{"formula": "Ca3Ga", "sg": "Fm-3m", "xc": "DFT-LDA", "formation energy [eV atom⁻¹]": -0.13}
{"formula": "Cu3Au-type InLa3", "sg": "No. 221", "xc": "DFT (PBEsol)", "Voigt-Reuss-Hill Poisson ratio ν_VRH": 0.288, "longitudinal acoustic velocity (polycrystalline average) [km/s]": 3.158, "polycrystalline transverse sound velocity [km/s]": 1.723, "θ_D from elastic constants [K]": 182.9}
{"formula": "H2HgO4Sn", "sg": "No. 26", "xc": "mBJ", "calculated E_g (direct) [eV]": 1.727}
{"formula": "N8Si3Zr3", "sg": "No. 174", "xc": "PET-OMAD-S (machine-learned potential)", "lowest ω_opt(Γ) (< 0 if imaginary) [cm-1]": -141.7}
{"formula": "AsCa6N2P", "sg": "No. 123", "xc": "GLLB-SC", "calculated E_g (direct) [eV]": 2.329}
{"formula": "Ge", "xc": "revTPSS", "remark": "without LO-TO splitting", "highest optical phonon frequency at Γ [cm-1]": 300, "experiment": "highest zone-centre phonon 300.7 cm⁻¹ (diamond, single crystal, 298 K, Raman scattering)"}
{"formula": "Al6AsP2Sb3", "sg": "No. 8", "case": "+1.6% [001] uniaxial strain", "xc": "DFT (PBE)", "electron effective mass [m₀]": 0.12}
{"formula": "K2LiFe3F12", "sg": "C2/m", "xc": "DFT (r2SCAN)", "calculated band gap on the k-point mesh, which may exceed the true gap (0 if below 0.1 eV) [eV]": 1.79}
{"formula": "CaI2", "sg": "No. 186", "xc": "HSE06@PBE", "calculated E_g (direct) [eV]": 5.245}
{"formula": "ordered W0.5Mo0.5S1.5Se0.5", "sg": "No. 156", "case": "(0001) biaxial strain, ε = +0.8%", "xc": "PBEsol0", "calculated bandgap energy [eV]": 1.65}
{"formula": "HfZrN2", "sg": "P-6m2", "xc": "PET-OMat-S (machine-learned potential)", "elastic stiffness c44 [GPa]": 113.6, "Voigt-Reuss-Hill Poisson ratio ν_VRH": 0.253, "longitudinal acoustic velocity (polycrystalline average) [km/s]": 6.406, "polycrystalline transverse sound velocity [km/s]": 3.687, "θ_D from elastic constants [K]": 533.3}
{"formula": "B1 HLi", "case": "+0.8% [111] uniaxial strain", "xc": "PET-OMAD-S (machine-learned potential)", "volume per atom [Å³/atom]": 7.8, "experiment": "unstrained HLi (Fm-3m): volume 8.16 Å³/atom (diffraction)"}
{"formula": "Bi2SeTe2", "case": "nanosheet, cell parameters taken from Bi2Te2S", "xc": "DFT (PBE)", "nearest-neighbor distance averaged over all atoms [Å]": 3.036, "vertical height h between the lowest and highest atoms [Å]": 7.517, "mean bond length between the Se site and its 3 nearest neighbours [Å]": 2.896}
{"formula": "ordered LiTa0.5Nb0.5O3", "sg": "No. 12", "xc": "MACE-MPA-0 (machine-learned potential)", "volume per atom [Å³/atom]": 12.6}
{"formula": "Ba3O9Sn2Ti", "sg": "No. 123", "case": "(100) biaxial strain, ε = -0.8%", "xc": "DFT (PBEsol)", "calculated bandgap energy [eV]": 1.70}
{"formula": "NaO", "sg": "P-62m", "case": "-2.4% biaxial strain in the (11-20) plane", "xc": "DFT (PBE)", "volume per atom [Å³/atom]": 12.4, "experiment": "unstrained NaO (P-62m): volume 12.48 Å³/atom (diffraction)"}
{"formula": "BaAgBi", "sg": "P63/mmc", "xc": "DFT (r2SCAN)", "elastic stiffness c44 [GPa]": 21.84, "Voigt-Reuss-Hill Poisson ratio ν_VRH": 0.235, "longitudinal acoustic velocity (polycrystalline average) [km/s]": 3.061, "polycrystalline transverse sound velocity [km/s]": 1.802, "θ_D from elastic constants [K]": 184.4, "experiment": "Debye temperature 173 K (single crystal, calorimetric, low-temperature Cp/T fit with T^3 and T^5 terms)"}
{"formula": "alpha-N4Si3", "sg": "No. 159", "case": "(10-10) biaxial strain, ε = -1.5%", "xc": "GFN1-xTB (tight binding)", "E(ε) − E(0) [meV atom⁻¹]": 5.593, "direction-averaged in-plane stress σ_ip (positive for tension) [GPa]": -5.324}
{"formula": "RuFe2Ni", "sg": "P4/mmm", "case": "on the lattice of RuFe2Pt", "xc": "DFT (PBEsol)", "net magnetic moment μ [Bohr magnetons per atom]": 1.71}
{"formula": "CsPbIBr2", "sg": "P4/mmm", "xc": "DFT (PBEsol)", "volume per atom [Å³/atom]": 43.6}
{"formula": "CoO2Zn", "sg": "No. 156", "case": "(0001) biaxial strain, ε = +1.2%", "xc": "DFT (PBEsol)", "ε_zz (z normal to the (0001) plane) [%]": -1.293}
{"formula": "ordered W0.5Mo0.5S1.5Te0.5", "sg": "No. 156", "case": "(0001) biaxial strain, ε = +3%", "xc": "PBE+D3(BJ)", "ε_zz (z normal to the (0001) plane) [%]": -1.221}
{"formula": "akimotoite (MgO3Si)", "sg": "No. 148", "xc": "PET-OMat-S+D3(BJ) (machine-learned potential)", "ΔE (vs. C2/m phase) [meV atom⁻¹]": -137.0}
{"formula": "Mo2S8VW", "sg": "No. 44", "case": "+1.5% [001]/[010] shear strain", "xc": "r²SCAN+D3(BJ)", "nearest-neighbor distance averaged over all atoms [Å]": 2.378, "shortest W–neighbor distance in the first coordination shell [Å]": 2.376, "distance from tungsten to the furthest atom in its first coordination sphere [Å]": 2.395}